r²SCAN predicts that AlInBSb$_3$ (Pmn2$_1$, no. 31) has a longitudinal wave speed c$_L$ in a polycrystal of 4.477 km s⁻¹, a S-wave velocity of the polycrystalline material of 2.598 km s⁻¹ and a Debye characteristic temperature from elastic data of 286.2 K.
PET-OMat-S (machine-learned potential) gives Cu$_3$BiSe$_4$ (copper bismuth selenide) (P$\bar{4}$3m, no. 215) a longitudinal wave speed c$_L$ in a polycrystal of 3.415 km s⁻¹, a S-wave velocity of the polycrystalline material of 1.309 km s⁻¹ and a Debye characteristic temperature from elastic data of 153.4 K.
MACE-MPA-0 (machine-learned potential) predicts that Cs$_2$SrMgBr$_6$ (cesium strontium magnesium bromide) (Fm$\bar{3}$m, no. 225) has a longitudinal wave speed c$_L$ in a polycrystal of 2.971 km s⁻¹, a S-wave velocity of the polycrystalline material of 1.608 km s⁻¹ and a Debye characteristic temperature from elastic data of 159.6 K.
PET-OMat-S (machine-learned potential) predicts that TaRuAs (tantalum ruthenium arsenide) (F$\bar{4}$3m, no. 216) has a longitudinal wave speed c$_L$ in a polycrystal of 4.670 km s⁻¹, a S-wave velocity of the polycrystalline material of 2.087 km s⁻¹ and a Debye characteristic temperature from elastic data of 268.5 K.
PBEsol predicts that Tl$_2$Y$_2$Te$_3$S (Cm, no. 8) has a longitudinal wave speed c$_L$ in a polycrystal of 3.118 km s⁻¹, a S-wave velocity of the polycrystalline material of 1.803 km s⁻¹ and a Debye characteristic temperature from elastic data of 189.9 K.
PBEsol gives TaMo2Cu6Al3 (Cmmm) a longitudinal wave speed c$_L$ in a polycrystal of 5.758 km s⁻¹, a S-wave velocity of the polycrystalline material of 3.112 km s⁻¹ and a Debye characteristic temperature from elastic data of 438.1 K.
MACE-MPA-0 (machine-learned potential) predicts that the Co-Al compound CoAl$_2$ (Fm$\bar{3}$m, no. 225) has a longitudinal wave speed c$_L$ in a polycrystal of 6.354 km s⁻¹, a S-wave velocity of the polycrystalline material of 3.296 km s⁻¹ and a Debye characteristic temperature from elastic data of 447.1 K.
PET-OMat-S (machine-learned potential) predicts that GaAlInP$_2$Sb (Cm, no. 8) has a longitudinal wave speed c$_L$ in a polycrystal of 4.739 km s⁻¹, a S-wave velocity of the polycrystalline material of 2.655 km s⁻¹ and a Debye characteristic temperature from elastic data of 298.4 K.
MACE-MPA-0 (machine-learned potential) gives KPd$_2$H (potassium palladium hydride) (Fd$\bar{3}$m, no. 227) a longitudinal wave speed c$_L$ in a polycrystal of 3.749 km s⁻¹, a S-wave velocity of the polycrystalline material of 1.676 km s⁻¹ and a Debye characteristic temperature from elastic data of 215.8 K.
PBEsol predicts that ordered Ba$_{0.75}$Sr$_{0.25}$Cl$_2$ (Pm$\bar{3}$m, no. 221) has a longitudinal wave speed c$_L$ in a polycrystal of 3.843 km s⁻¹, a S-wave velocity of the polycrystalline material of 1.942 km s⁻¹ and a Debye characteristic temperature from elastic data of 207.5 K.
PBEsol gives SrLiNaSiO$_4$ (I$\bar{4}$, no. 82) a longitudinal wave speed c$_L$ in a polycrystal of 6.352 km s⁻¹, a S-wave velocity of the polycrystalline material of 3.515 km s⁻¹ and a Debye characteristic temperature from elastic data of 511.3 K.
PBEsol predicts that HfTiC (hafnium titanium carbide) (Pmn2$_1$, no. 31) has a longitudinal wave speed c$_L$ in a polycrystal of 5.953 km s⁻¹, a S-wave velocity of the polycrystalline material of 3.369 km s⁻¹ and a Debye characteristic temperature from elastic data of 458.0 K.
PET-OMat-S+D3(BJ) (machine-learned potential) gives ZrIrSb (zirconium iridium antimonide) (F$\bar{4}$3m, no. 216) a longitudinal wave speed c$_L$ in a polycrystal of 4.817 km s⁻¹, a S-wave velocity of the polycrystalline material of 2.535 km s⁻¹ and a Debye characteristic temperature from elastic data of 307.1 K. In the lab, it shows a longitudinal speed of sound of 4.479 km/s (polycrystal, 97% dense, 295 K, ultrasonic measurement), a transverse speed of sound of 2.486 km/s (polycrystal, 97% dense, 295 K, ultrasonic measurement) and a Debye temperature of 297 K (polycrystal, 97% dense, from elastic constants, from ultrasonic sound speeds).
PBEsol predicts that Co2Al2PbSi (Imma) has a longitudinal wave speed c$_L$ in a polycrystal of 5.232 km s⁻¹, a S-wave velocity of the polycrystalline material of 2.958 km s⁻¹ and a Debye characteristic temperature from elastic data of 395.4 K.
MACE-MPA-0 (machine-learned potential) gives Zr$_4$GaN$_3$ (zirconium gallium nitride) (Pm$\bar{3}$m, no. 221) a longitudinal wave speed c$_L$ in a polycrystal of 6.875 km s⁻¹, a S-wave velocity of the polycrystalline material of 4.016 km s⁻¹ and a Debye characteristic temperature from elastic data of 546.4 K.